According to r²SCAN+D3(BJ), Ga₂Al₄P₅As in No. 156 ((0001) in-plane biaxial strain of -1.5%) has a volume of 20 Å³ per atom.
According to DFT (PBEsol), VCu8 in I4/mmm has a volume of 12 Å³ per atom.
At the DFT (PBEsol) level, Ti2FeN in P63/mmc shows a volume of 11 Å³ per atom.
At the HSE06 hybrid DFT level, Rb3NbO4 in I-42m shows a volume of 25 Å³ per atom.
At the optPBE-vdW level, TiMo in No. 12 shows a volume of 16 Å³ per atom.
According to SevenNet-l3i5 (machine-learned potential), Sc₃IrO₆ in No. 148 ((0001) in-plane biaxial strain of +0.5%) has a volume of 12 Å³ per atom.
At the HSE06 hybrid DFT level, In₂Hf₂O₇ in No. 12 shows a volume of 15 Å³ per atom.
At the r²SCAN+D3(BJ) level, RuS₂ in No. 194 shows a volume of 18 Å³ per atom. In the lab, RuS2 (Pa-3) shows a volume of 14.72 Å³/atom (diffraction).
At the MACE-MPA-0 (machine-learned potential) level, Cd₃P₂O₈ in No. 2 shows a volume of 14 Å³ per atom. In the lab, Cd3P2O8 (Cmce) shows a volume of 12.59 Å³/atom (diffraction).
At the DFT (PBEsol) level, Ba₂FePtO₆ in No. 225 ((110) in-plane biaxial strain of -0.8%) shows a volume of 12 Å³ per atom.
At the DFT (PBEsol) level, CaGaAl in P63/mmc shows a volume of 22 Å³ per atom.
At the DFT (PBEsol) level, WAu₂Ni₂ in No. 12 shows a volume of 14 Å³ per atom.
At the HSEsol level, Hf6NiBi2 in P-62m shows a volume of 21 Å³ per atom.
At the r²SCAN+rVV10 level, Ge₂Cu₃ZnO₆ in No. 99 shows a volume of 13 Å³ per atom.
At the DFT-LDA level, 1T-PtS2 in P-3m1 (remark: doubtful: it relaxed to a cell whose proportions differ from the given one's by over 8%) shows a volume of 16 Å³ per atom. Measurements on it find a volume of 18.26 Å³/atom (diffraction).
At the HSE06 hybrid DFT level, Mg₃Y₂O₆ in No. 160 shows a volume of 14 Å³ per atom.
At the DFT (PBEsol) level, Fe3Pt2Ni5 in P3m1 shows a volume of 12 Å³ per atom.
According to r²SCAN+rVV10, SiTe in P63mc has a volume of 31 Å³ per atom.
At the HSE06+D3 level, C₁₂H₁₈Cd₂Cl₄N₆Te₂ in No. 2 shows a volume of 13 Å³ per atom.
According to rVV10, C₁₄H₁₂N₂S₄ in No. 2 (at 8 GPa) has a volume of 9 Å³ per atom.
According to r2SCAN meta-GGA, LaY₂Co₄Ga₂ in No. 12 has a volume of 19 Å³ per atom.
At the DFT-LDA level, Li₂SiTe₃ in No. 44 shows a volume of 28 Å³ per atom.
At the r2SCAN meta-GGA level, pyrite-type GeN₂ ((001) in-plane biaxial strain of -1%) shows a volume of 8 Å³ per atom.
According to r2SCAN meta-GGA, MoPd₄Au₃ in No. 139 has a volume of 16 Å³ per atom.
At the SOGGA level, W₅Sn in No. 65 shows a volume of 16 Å³ per atom.
According to DFT (PBEsol), ZnGa2SnO6 in R3 (+1% uniaxial strain along [11-20]) has a volume of 11 Å³ per atom.
According to HSE06 hybrid DFT, Ru₂AgCu₃ in No. 38 (ε_[001] = -1.5%, uniaxial) has a volume of 13 Å³ per atom.
According to SevenNet-0 (machine-learned potential), V₄CoNi₃Si₄ in No. 25 has a volume of 14 Å³ per atom.
According to PET-OMat-S (machine-learned potential), Cr₃FeCo₄ in No. 11 has a volume of 11 Å³ per atom.
According to r²SCAN+rVV10, TaMo₂Te₆ in No. 187 has a volume of 27 Å³ per atom.
At the r2SCAN meta-GGA level, B₇N₃P₃As in No. 44 (at 4 GPa) shows a volume of 9 Å³ per atom.
According to DFT-LDA, CrB3 in R-3m has a volume of 8 Å³ per atom.